Computed values

| compound | symmetry | case | theory | remark | result | observed |
|---|---|---|---|---|---|---|
| Rb2In2PbSn | P4mm, No. 99 | shear strain of +1.8% between the [001] and [110] directions | DFT-HSE06 | - | lowest optical phonon at the zone centre (negative if imaginary) 25.78 cm⁻¹ | - |
| sudovikovite (PtSe2) | - | uniaxially strained by +0.5% along [11-20] | LAK | - | density of states within about 0.2 eV of the Fermi level 0.092 states/eV per atom | - |
| Li2BaS2 | I4/mmm, No. 139 | - | PET-OMat-S (machine-learned potential) | - | volume 20.6 Å³/atom | - |
| NbGeSe | P4/nmm, No. 129 | - | r2SCAN+D3(BJ) | doubtful: the cells may differ in a second way, such as a distortion that only some of them made, so their differences needn't come from the stated change | density of states within about 0.4 eV of the Fermi level 0.446 states/eV per atom; highest zone-centre vibration of the computed cell 302.8 cm⁻¹ | - |
| Na2SnMg2Te4 | C2/m, No. 12 | - | DFT-HSE06 | - | volume 32.4 Å³/atom | - |
| Sc8In | I4/mmm, No. 139 | - | DFT (LDA) | doubtful: it includes the strain energy of another functional's geometry | formation energy -0.07 eV/atom | - |
| SnSiGe2 | P3m1, No. 156 | at 1.5 gigapascals | v2-sregTM | - | density of states within about 0.2 eV of the Fermi level 0.077 states/eV per atom | - |
| alpha-MoO3 | - | - | SOGGA11 | doubtful: the gap is so narrow that the bands may be crossed or inverted | calculated band gap 0.12 eV | band gap 3.0 eV (orthorhombic layered) |
| MgAl4As4Se | R3m | - | DFT-PBEsol | - | hole mass (harmonic mean over directions) 0.309 m_e | - |
| MnNi3Ga2 | P-3m1 | +1.5% biaxial strain in the (0001) plane | DFT-r2SCAN | - | density of states within about 0.2 eV of the Fermi level 0.592 states/eV per atom; spin polarisation near the Fermi level -30.14 %; largest spin moment on one atom 3.841 μB; energy relative to the unstrained cell 5.920 meV/atom; mean in-plane stress, positive in tension 5.021 GPa | - |
| Mo2IrNi | Pmmm, No. 47 | - | DFT-HSE06 | - | density of states within about 0.4 eV of the Fermi level 0.509 states/eV per atom | - |
| ScTaO4 | P2_1/c, No. 14 | - | DFT-HSE06 | - | calculated smallest direct gap 4.135 eV | - |
| CsLiCdTeSe | C2221 | - | PET-OMat-S (machine-learned potential) | - | volume 32.7 Å³/atom | - |
| Rb2MnI4 | I4/mmm, No. 139 | ε_biax = -2.25% in the (001) plane, all other strains zero | M06-SX | - | largest spin moment on one atom 4.556 μB | - |
| CaMg2Ag2 | I4/mmm | +2% biaxial strain in the (100) plane | vdW-DF2 | - | density of states within about 0.2 eV of the Fermi level 0.525 states/eV per atom; energy relative to the unstrained cell 3.482 meV/atom; mean in-plane stress, positive in tension 0.944 GPa | - |
| Al5As2Sb3 | R-3m, No. 166 | - | DFT-PBEsol | - | lowest optical phonon at the zone centre (negative if imaginary) 48.11 cm⁻¹ | - |
| HfTa2V3C6 | P4/mmm | - | r2SCAN+D3(BJ)-ATM | - | volume 10.3 Å³/atom | - |
| Cd2Mg2S3Se | Pmm2, No. 25 | - | PET-MAD-S 1.6 (machine-learned potential) | - | volume 24.8 Å³/atom | - |
| CaO2 | C2/c, No. 15 | - | DFT-r2SCAN | - | calculated band gap 3.61 eV | - |
| MgLaPd2 | R-3m, No. 166 | - | DFT (LDA) | - | formation energy -0.72 eV/atom | - |
| TiMoCu | P4/nmm | - | EAM (force field) | - | lowest optical phonon at the zone centre (negative if imaginary) 107.2 cm⁻¹ | - |
| NbGeP | P4/nmm | - | PET-MAD-S 1.6 (machine-learned potential) | without LO-TO splitting | highest zone-center phonon 325 cm-1 | - |
| V3CrRu4 | Im-3m, No. 229 | - | PET-OMat-S (machine-learned potential) | - | bulk modulus 210 GPa | - |
| CrAu5 | P2/m | - | BLYP | not the ground state | magnetic moment 0.70 μB/atom | - |